DFT results

compound & space group & theory & remark & result & experimental value \\
\hline
triclinic cobalt metavanadate & - & r2SCAN+U & the magnetic order is undecided & largest atom-resolved magnetic moment 2.58 Bohr magnetons; magnetization 0.35 T; energy by which FM order is favored over the best competing order 0.0 meV per magnetic atom & saturation moment per atom = 0.3222 μB (powder, in a saturating field, 2 K, magnetisation isotherm); CoV2O6 (C2/m): ordered moment = 4.77 μB (for Co, 4 K, neutron powder diffraction) \\
Cu3Al4ZrO12 & Im-3 & r2SCAN meta-GGA & the magnetic order is undecided & largest atom-resolved magnetic moment 0.24 Bohr magnetons; magnetization 0.07 T; absolute value of the spin polarization at E$_{F}$ 100 %; energy by which FM order is favored over the best competing order 1 meV per magnetic atom & - \\
tetragonal Pt$_{2}$MnAl & P4/mmm & r2SCAN meta-GGA & - & largest atom-resolved magnetic moment 4.10 Bohr magnetons; magnetization 0.00 T; absolute value of the spin polarization at E$_{F}$ 0.0 %; energy by which FM order is favored over the best competing order -90 meV per magnetic atom & - \\
K5Co2Fe3O10 & I-4 & r2SCAN+U & - & largest atom-resolved magnetic moment 3.68 Bohr magnetons; magnetization 0.08 T; energy by which FM order is favored over the best competing order -311 meV per magnetic atom & - \\
tetragonal MnCuZn$_{2}$Sb$_{2}$ & P-4m2 & r2SCAN meta-GGA & - & largest atom-resolved magnetic moment 3.54 Bohr magnetons; magnetization 0.00 T; absolute value of the spin polarization at E$_{F}$ 0.0 %; energy by which FM order is favored over the best competing order -6 meV per magnetic atom & - \\
rhombohedral CrAt$_{3}$ & R-3 & r2SCAN+rVV10 & - & largest atom-resolved magnetic moment 3.23 Bohr magnetons; magnetization 0.24 T; energy by which FM order is favored over the best competing order 9 meV per magnetic atom & - \\
tetragonal CsCoO$_{2}$ & I-42d & HSE06 hybrid DFT & - & largest atom-resolved magnetic moment 2.82 Bohr magnetons; magnetization 0.00 T; energy by which FM order is favored over the best competing order -271 meV per magnetic atom & CsCoO2 (Cmce): ordered moment = 2.628 μB (for Co, 300 K, neutron powder diffraction) \\
hexagonal Gd$_{2}$NiSiI & P6$_{3}$mc & r2SCAN+rVV10 & the magnetic order is undecided & largest atom-resolved magnetic moment 7.17 Bohr magnetons; magnetization 1.48 T; absolute value of the spin polarization at E$_{F}$ 48 %; energy by which FM order is favored over the best competing order 3 meV per magnetic atom & - \\
tetragonal potassium tetrafluoronickelate & I4/mmm & r2SCAN+rVV10 & - & largest atom-resolved magnetic moment 1.68 Bohr magnetons; magnetization 0.00 T; energy by which FM order is favored over the best competing order -83 meV per magnetic atom & ordered moment = 2 μB (K2NiF4 type, for Ni) \\
TiVMo2O6 & R3 & r2SCAN meta-GGA & - & largest atom-resolved magnetic moment 1.78 Bohr magnetons; magnetization 0.00 T; energy by which FM order is favored over the best competing order -268 meV per magnetic atom & - \\
cubic GdRh$_{3}$C & Pm-3m & r2SCAN meta-GGA & - & largest atom-resolved magnetic moment 7.02 Bohr magnetons; magnetization 0.00 T; absolute value of the spin polarization at E$_{F}$ 0.0 %; energy by which FM order is favored over the best competing order -3 meV per magnetic atom & saturation moment per atom = 1.402 μB (cubic perovskite, powder, in a saturating field, SQUID magnetometry) \\
cubic EuZrF$_{6}$ & Fm-3m & DFT (PBE) & - & largest atom-resolved magnetic moment 6.67 Bohr magnetons; magnetization 0.46 T; energy by which FM order is favored over the best competing order 1 meV per magnetic atom & - \\
trigonal Na$_{2}$ZnCo$_{2}$O$_{5}$ & P-3 & r2SCAN meta-GGA & the magnetic order is undecided & largest atom-resolved magnetic moment 0.08 Bohr magnetons; magnetization 0.01 T; absolute value of the spin polarization at E$_{F}$ 86 % & - \\
monoclinic CaY$_{3}$Co$_{2}$N$_{6}$ & Cm & r2SCAN meta-GGA & - & largest atom-resolved magnetic moment 1.58 Bohr magnetons; magnetization 0.00 T; absolute value of the spin polarization at E$_{F}$ 0.0 %; energy by which FM order is favored over the best competing order -5 meV per magnetic atom & - \\
monoclinic La$_{3}$BiFe$_{4}$O$_{12}$ & Pm & r2SCAN+U & - & largest atom-resolved magnetic moment 3.93 Bohr magnetons; magnetization 0.00 T; energy by which FM order is favored over the best competing order -228 meV per magnetic atom & - \\
VO & C2/m & r2SCAN meta-GGA & - & largest atom-resolved magnetic moment 2.02 Bohr magnetons; magnetization 0.00 T; energy by which FM order is favored over the best competing order -448 meV per magnetic atom & - \\
triclinic K$_{3}$BaRhO$_{5}$ & P1 & r2SCAN meta-GGA & - & largest atom-resolved magnetic moment 0.89 Bohr magnetons; magnetization 0.00 T; energy by which FM order is favored over the best competing order -4 meV per magnetic atom & - \\
tetragonal lithium cobaltate & I-42d & r2SCAN meta-GGA & - & largest atom-resolved magnetic moment 2.61 Bohr magnetons; magnetization 0.00 T & - \\
rhombohedral VReF$_{6}$ & R3 & r2SCAN+U & - & largest atom-resolved magnetic moment 2.21 Bohr magnetons; magnetization 0.00 T; energy by which FM order is favored over the best competing order -89 meV per magnetic atom & - \\
cubic Tl$_{2}$AgPdF$_{6}$ & Fm-3m & r2SCAN meta-GGA & - & largest atom-resolved magnetic moment 0.82 Bohr magnetons; magnetization 0.07 T; absolute value of the spin polarization at E$_{F}$ 100 %; energy by which FM order is favored over the best competing order 23 meV per magnetic atom & - \\
Na2EuScO4 & R-3m & r2SCAN meta-GGA & the magnetic order is undecided & largest atom-resolved magnetic moment 5.94 Bohr magnetons; magnetization 0.67 T; energy by which FM order is favored over the best competing order 0.0 meV per magnetic atom & - \\
orthorhombic Cr$_{2}$O$_{3}$F & Pmn2$_{1}$ & r2SCAN+U & the magnetic order is undecided & largest atom-resolved magnetic moment 2.26 Bohr magnetons; magnetization 0.97 T; absolute value of the spin polarization at E$_{F}$ 100 %; energy by which FM order is favored over the best competing order 1 meV per magnetic atom & - \\
MoPO4 & Cmcm & HSE06 hybrid DFT & - & largest atom-resolved magnetic moment 1.69 Bohr magnetons; magnetization 0.00 T; energy by which FM order is favored over the best competing order -65 meV per magnetic atom & - \\
Sr2TiReO6 & P4/nbm & r2SCAN meta-GGA & - & largest atom-resolved magnetic moment 1.12 Bohr magnetons; magnetization 0.00 T; energy by which FM order is favored over the best competing order -365 meV per magnetic atom & - \\